Calculated properties

hybrid DFT (HSE06) predicts that Na2MnO3 [No. 12] has a V/N of 10.3 Å3/atom.
Experiment gives TaVO5 (Pnma) a volume of 16.19 Å³/atom (diffraction). DFT (r2SCAN) predicts that TaVO5 [No. 62] has a V/N of 16.4 Å3/atom.
DFT (r2SCAN) predicts that Ti8O13 [No. 148] has a V/N of 11.4 Å3/atom.
r2SCAN+U predicts that Na2NiVF7 [Imma] has a V/N of 12.5 Å3/atom.
r2SCAN+U predicts that Cu2NiSiO5 [No. 12] has a V/N of 11.2 Å3/atom.
DFT (r2SCAN) predicts that Li3MnNb4O12 [No. 1] has a V/N of 10.9 Å3/atom.
r2SCAN+U predicts that Sr16V8O31 [No. 1] has a V/N of 13.6 Å3/atom.
r2SCAN+U predicts that CuFeO3 [Pmma] has a V/N of 10.8 Å3/atom.
In experiments on La2Pd2O5 (P42/m), the volume is 14.05 Å³/atom (diffraction). r2SCAN+rVV10 gives La2Pd2O5 [No. 84] a V/N of 13.9 Å3/atom.
As measured, LiF (Fm-3m) has a volume of 8.17 Å³/atom (diffraction). DFT (r2SCAN) gives LiF a V/N of 7.9 Å3/atom.
DFT (r2SCAN) gives Pr2SnSi2Se8 [Cc] a V/N of 27.6 Å3/atom.
As measured, ThC2 (C2/c) has a volume of 14.69 Å³/atom (diffraction). DFT (r2SCAN) gives α-ThC2 [No. 15] a V/N of 15.7 Å3/atom.
r2SCAN+rVV10 gives Cs3SbS3 [No. 198] a V/N of 38.1 Å3/atom.
r2SCAN+U gives CaMn2SnO6 [No. 146] a V/N of 11.8 Å3/atom.
Measurements on V3S (I-42m) find a volume of 12.86 Å³/atom (diffraction). DFT (r2SCAN) predicts that α-V3S has a V/N of 12.5 Å3/atom.
r2SCAN+rVV10 gives Bi6TeO12 [No. 148] a V/N of 15.3 Å3/atom.